First-principles data

crystal; space group; case; measured; method; remark; result
Ta2Mo2S5Se3; Pm; biaxial ε∥ = +1%, (001) plane; -; PBE+D3(BJ); -; "lattice parameter a 5.729 Å; unit-cell edge length b 3.310 Å; length of lattice vector c 12.21 Å; crystal density 6.817 g/cm^3; nearest-neighbor distance averaged over all atoms 2.461 Å; smallest first-neighbour distance of molybdenum 2.420 Å"
GeSSe; P3m1; -; -; PBE+D3(BJ); doubtful; "stiffness matrix element C11 129.8 GPa; Hill-averaged Poisson ratio 0.258"
Ca2SrP2O8; R-3m; -; -; DFT-PBEsol; doubtful; directionally averaged hole effective mass (harmonic mean) 1.861 m_0
GaAl2Sb3; Imm2; -; -; PET-MAD-S 1.6 (machine-learned potential); without LO-TO splitting; maximum zone-center phonon frequency (no LO-TO splitting) 311 cm^-1
Ga4P2AsSb; I-4; -; -; PET-MAD-S 1.6+D3(BJ) (machine-learned potential); -; "shear modulus (VRH average) 42.49 GPa; Hill Young's modulus EH 105.6 GPa; stiffness matrix element C11 106.9 GPa; stiffness matrix element C12 48.86 GPa; stiffness matrix element C13 49.21 GPa; stiffness matrix element C33 106.1 GPa"
GeSi2C2Sn; P3m1; uniaxial strain ε = +0.8% along [11-20]; -; SevenNet-0 (machine-learned potential); -; mean atomic volume 15.6 Å³ per atom
MnGaSe2I; P2/m; -; -; DFT (LDA); not the ground state; E_form -0.20 eV per atom
MnFeNi4Pd2; P-4m2; -; -; DFT-r2SCAN; -; magnetic moment per atom 1.33 μB per atom
Ti2TaNbAl12; Pmmm; uniaxial strain ε = -1% along [100]; -; DFT-r2SCAN; -; "mean density of states in a window of roughly ±0.4 eV centred on EF 0.280 states/eV per atom; strain-induced change in total energy 1.052 meV per atom; uniaxial stress (+ tensile, − compressive) -2.006 GPa"
Zn2SSe; R3m; uniaxial strain ε = +2.4% along [0001]; -; DFT-PBEsol; -; frequency of the lowest Γ-point optical mode (negative values denote imaginary frequencies) 62.06 cm^-1
Mo2S3Se; P3m1; -; Mo2S3Se (alloy, P63/mmc): optical gap = 1.79 eV (1 layer, photoluminescence); LDA (VWN); -; theoretical bandgap 0.62 eV
In2ClBr; -; 2D form; -; DFT-PBEsol; doubtful; electron affinity 2.71 eV
KSbSe2; P2/c; biaxially strained by -4.5% in the (100) plane, cell otherwise fixed; -; PET-MAD-S 1.6 (machine-learned potential); without LO-TO splitting; maximum zone-center phonon frequency (no LO-TO splitting) 218 cm^-1
GeSi2; C2/m; biaxial ε∥ = -1.5%, (001) plane; -; Tersoff (force field); -; mean atomic volume 20.4 Å³ per atom
NbWCo6; P-6m2; biaxial ε∥ = +1.2%, (0001) plane; -; DFT-PBE; -; mean density of states in a window of roughly ±0.2 eV centred on EF 0.959 states/eV per atom
NaAgO; I4/mmm; uniaxial strain ε = +2% along [001]; unstrained NaAgO (I4/mmm): a = 9.52, c = 4.617 Å; DFT-PBE; -; "lattice parameter a 9.524 Å; length of lattice vector c 4.787 Å; crystal density 4.493 g/cm^3; nearest-neighbor distance averaged over all atoms 2.181 Å; smallest first-neighbour distance of sodium 2.383 Å; first-shell Na bond distance (max.) 2.410 Å"
L12 Fe3Pt; Pm-3m; biaxial ε∥ = -1%, (001) plane; unstrained Fe3Pt (Pm-3m): ordered moment = 2.7 μB (for Fe); DFT-PBEsol; -; "mean density of states in a window of roughly ±0.2 eV centred on EF 1.084 states/eV per atom; mean carrier speed at the Fermi energy 2.905 10⁵ m/s; degree of spin polarisation around EF -59.39 %; maximum local spin moment 2.668 Bohr magnetons"
TaSiC2; P3m1; at p = 3 GPa; -; PET-MAD-S 1.6 (machine-learned potential); -; mean atomic volume 12.1 Å³ per atom
WCo2; P-3m1; -; -; PW91; -; magnetic moment per atom 0.75 μB per atom
Na2H2OSe; Pm; at p = 4 GPa; -; DFT (LDA); -; "lattice parameter a 3.487 Å; unit-cell edge length b 3.755 Å; length of lattice vector c 5.905 Å; crystal density 3.118 g/cm^3; nearest-neighbor distance averaged over all atoms 1.573 Å; smallest first-neighbour distance of hydrogen 0.978 Å"
HgGa2S4; Aem2; -; -; DFT-PBE; doubtful; directionally averaged hole effective mass (harmonic mean) 0.937 m_0
antifluorite dimagnesium plumbide; -; at p = 2 GPa; Mg2Pb (Fm-3m) at ambient pressure: electron mass = 0.04 m_e; DFT-r2SCAN; doubtful: the gap is so narrow that the bands may be inverted; me* 0.24 m_0
Sn3GeO8; Pmmm; biaxial ε∥ = -1%, (001) plane; -; HSE06@PBE; -; theoretical lowest direct bandgap 2.776 eV
ZrGeSi2O8; I-4; -; -; SevenNet-0+D3(BJ) (machine-learned potential); -; E_form -2.53 eV per atom